- CdZn<sub>5</sub>S<sub>6</sub> (space group R3m), +2% uniaxial strain along [0001]: PBEsol direction-averaged hole mass m<sub>h</sub> (harmonic mean) 0.541 m_0, energy relative to the unstrained structure 2.727 meV per atom, longitudinal stress in uniaxial tension (+) or compression (−) 2.287 GPa
- InGaTe3, sheet: PET-OMat-S (machine-learned potential) average in-plane Young's modulus of the sheet 45.05 N/m
- Zr<sub>2</sub>Al<sub>3</sub>C<sub>4</sub> (space group P6<sub>3</sub>/mmc): SevenNet-l3i5 (machine-learned potential) atomic volume 12.2 A^3/atom
- CuRh2O4 (space group Fd-3m): AM05 highest spin moment of any atom 0.137 Bohr magnetons [measured: CuRh2O4 (I41/amd): ordered moment 0.56 μB (for Cu, reduced by quantum fluctuations, at 4 K, by neutron diffraction, on a powder)]
- Zr<sub>8</sub>Mo<sub>4</sub>CN<sub>3</sub> (space group P-3m1), at 8 GPa: r2SCAN dilatation ΔV/V -4.266 %
- BiSbSeTe<sub>2</sub>, nanosheet: r2SCAN (remark: doubtful) electron affinity (EA) 4.24 eV
- K<sub>2</sub>PbSnO<sub>3</sub> (space group C2): SevenNet-l3i5 (machine-learned potential) lowest zone-center optical phonon frequency (negative if imaginary) 52.54 1/cm
- ordered Ga<sub>0.5</sub>Al<sub>1.5</sub>O<sub>3</sub> (space group R3), +1.8% shear strain between [11-20] and [0001]: PBE calculated smallest direct gap 4.879 eV [measured: Ga0.5Al1.5O3 (alloy, R-3c): band gap 7.88 eV (film, XPS energy-loss onset)]